First-principles data

rVV10 run on layered CoLiO2 finished: lattice constant a = 2.867 Å, c lattice constant = 13.999 Å; vs measured: a = 2.817, c = 14.065 Å (O3 layered alpha-NaFeO2 type, 295 K, hexagonal setting, powder neutron diffraction)
DFT-LDA run on orthorhombic BaGd2O5Zn (#62) finished: cell volume per atom = 13.5 A^3/atom; vs measured: volume 14.34 Å³/atom (diffraction)
G0W0@PBE run on Na2CdGe2S6 (Cc), on the r2SCAN structure finished: calculated smallest direct gap = 3.77 eV
SCAN run on HgIn2Se4 (I-4) finished: formation energy per atom = -0.53 eV atom⁻¹
revPBE run on berthierite (FeSb2S4) (Pnma) (remark: it relaxed far from the starting structure) finished: formation energy per atom = -0.17 eV atom⁻¹; vs measured: formation enthalpy -256.2 kJ/mol (298.15 K, critical compilation of equilibrium and calorimetric data)
PBEsol, at 300 K with vibrations, on the crystal relaxed again in that run on alpha-Hf finished: cell volume per atom = 21.7 A^3/atom; vs measured: volume 22.35 Å³/atom (diffraction)
r2SCAN, corrected for spin-orbit coupling run on rock-salt SYb (#225) finished: formation energy per atom = -2.45 eV atom⁻¹; vs measured: formation enthalpy -97.9 kcal/mol, or -2.12 eV/atom (298 K)
BLYP run on Co3Sn2S2 (R-3m) finished: net spin moment = 0.14 μB per atom; vs measured: saturation moment per atom 0.12 μB (shandite, single crystal, 5 K, VSM hysteresis loop with fit)
BEEF-vdW run on GdPt (Pnma) finished: m_spin(Gd) = 6.97 μ_B
HSE06+D3 run on Na2O2 (P-62m) finished: calculated smallest direct gap = 4.67 eV
r2SCAN meta-GGA run on zircon-type O4VYb finished: lattice constant a = 7.039 Å, c lattice constant = 6.226 Å; vs measured: a = 7.034, c = 6.243 Å (tetragonal)
G0W0@HSE06 run on orthorhombic Ba3GeS5 (#62), r2SCAN+rVV10 optimized structure finished: calculated band gap = 4.03 eV; vs measured: band gap 3.0 eV (orthorhombic, single crystal)
HSE06+D3 run on monoclinic O3Pb2 (#14) finished: lattice constant a = 7.516 Å, cell length b = 5.595 Å, c lattice constant = 7.761 Å, interaxial angle β = 113.08 deg
DFT-LDA run on triclinic B4K2O7 (#2) finished: cell volume per atom = 11.3 A^3/atom; vs measured: volume 11.92 Å³/atom (diffraction)
DFT-LDA run on hexagonal GaN (remark: without LO-TO splitting) finished: maximum zone-center phonon frequency (no LO-TO splitting) = 699 cm^-1; vs measured: highest zone-centre phonon 692 cm⁻¹ (300 K, inelastic x-ray scattering)
r2SCAN meta-GGA run on cubic Ni2O4Si (#227) finished: bulk modulus B = 227 GPa; vs measured: bulk modulus 233 GPa (single crystal, single-crystal X-ray compression)
revPBE+D3 run on SrO2 (I4/mmm) finished: formation energy per atom = -1.93 eV atom⁻¹; vs measured: formation enthalpy -153.6 kcal/mol (298 K)
MS2 run on wolframite InNbO4 finished: lattice constant a = 4.859 Å, cell length b = 5.802 Å, c lattice constant = 5.143 Å, interaxial angle β = 90.94 deg; vs measured: a = 4.843, b = 5.771, c = 5.149 Å (powder X-ray diffraction at ambient conditions, on the paper's own axes)
optB88-vdW run on GdNi (Cmcm) finished: formation energy per atom = -0.48 eV atom⁻¹; vs measured: formation enthalpy -60 kJ/mol (by direct synthesis calorimetry)
PBE0 run on Ni3(BO3)2 (Pnnm) (remark: of the electrons alone, at long wavelengths) finished: optical index n = 1.90, birefringence magnitude = 0.0531
r2SCAN meta-GGA run on cubic CeIn3 (#221) finished: formation energy per atom = -0.54 eV atom⁻¹; vs measured: formation enthalpy -47.88 kcal/mol, or -0.5191 eV/atom (AuCu3 type, 298 K, DTA)
B3LYP run on tetragonal spinel LiZnNbO4 (P4322) finished: calculated band gap = 4.87 eV
HSE06 hybrid DFT run on rhombohedral Cl3Sc (#148) finished: calculated smallest direct gap = 5.52 eV
DFT (PBE) run on cubic Fe2GaMn (#225) finished: lattice constant a = 5.693 Å
G0W0@r2SCAN run on monoclinic CdNa2S4Sn (#5), r2SCAN+rVV10 optimized structure finished: calculated smallest direct gap = 3.60 eV
revPBE+D3 run on zircon-type O4PY finished: formation energy per atom = -3.00 eV atom⁻¹
rVV10 run on Mg7Si4O14(OH)2 (C2) finished: shear modulus of a randomly oriented polycrystal = 87.1 GPa, isotropic Young's modulus = 215 GPa, isotropic Poisson's ratio = 0.236
DFT (PBE) run on sapphire (Al2O3) finished: calculated smallest direct gap = 5.85 eV; vs measured: band gap 9.1 eV (corundum, 300 K, normal-incidence specular reflectance)
r2SCAN meta-GGA run on orthorhombic Ag8Se6Sn (#31) (remark: it relaxed far from the starting structure) finished: formation energy per atom = -0.21 eV atom⁻¹; vs measured: formation enthalpy -320.4 kJ/mol (298 K, EMF)
rev-vdW-DF2 run on 1T-HfTe2 (#164) finished: longitudinal acoustic velocity (vL) = 2.66 km/s, transverse sound velocity = 1.63 km/s, Debye temperature TD = 169 K
DFT (PBEsol) run on hexagonal Bi2Ge3O9 (#176) finished: formation energy per atom = -1.56 eV atom⁻¹
HSEsol run on spinel CdCr2Se4 (remark: of the electrons alone, at long wavelengths) finished: optical index n = 2.99, birefringence magnitude = 0.000; vs measured: refractive index 3.02 (spinel, 298 K)